compound & symmetry & case & measured & method & remark & result \\
\hline
tungsten disulphide & - & two-dimensional (2D) nanosheet, two layers, turned 180°, S over a hollow & - & PBE+D3(BJ) & - & binding energy per unit area between the two layers 0.488 J m⁻² \\
HfNbCN & P3m1 & - & - & LDA & - & volume per atom 11.0 Å3/atom \\
NiAuZn2 & P4/mmm & - & - & LDA & - & electronic DOS in a window of about ±0.4 eV centered on the Fermi energy 0.382 states/eV per atom \\
Co6NiPd & Pmn21 & 2 + 2 superlattice & - & PBEsol & - & mean bond length at the Ni site for 12-fold coordination 2.472 angstrom \\
BiSbSe2Te & - & sheet, two layers, parallel, Se over Se & - & PBEsol+D3(BJ) & - & EA 4.59 eV \\
Cs2IBr & Pmmm & 3 + 3 superlattice & - & PET-OMat-S (machine-learned potential) & - & formation energy from the elements -1.75 eV/atom \\
TaNbW2S4Se4 & Pm & 1 + 1 superlattice & - & PBE+D3(BJ) & - & theoretical E_gap 0.00 eV \\
YBiO2Cl2 & P21/m & 2 + 2 superlattice & - & LDA & - & calculated density 6.512 g/cm³; average distance from each atom to its closest neighbor 2.450 angstrom; cell parameter a 7.056 angstrom; b lattice parameter 3.781 angstrom; unit-cell parameter c 7.661 angstrom; conventional unit cell angle β 90.36 degrees \\
InGa3P4 & Pmm2 & - & - & r2SCAN & - & volume per atom 21.5 Å3/atom \\
Ga2TeSe & - & sheet, two layers, turned 180°, Te over a hollow & - & HSE06 & - & theoretical minimum direct band gap 1.683 eV \\
cubic perovskite caesium cadmium bromide & Pm-3m & - & CsCdBr3 (P63/mmc): formation enthalpy -743 kJ/mol (powder, 298.1 K, solution calorimetry) & r2SCAN & - & formation energy from the elements -1.58 eV/atom \\
Bi2SeTe2 & - & two-dimensional (2D) nanosheet & - & MS2 & doubtful: it includes the strain energy of another functional's geometry & formation energy from the elements -0.22 eV/atom \\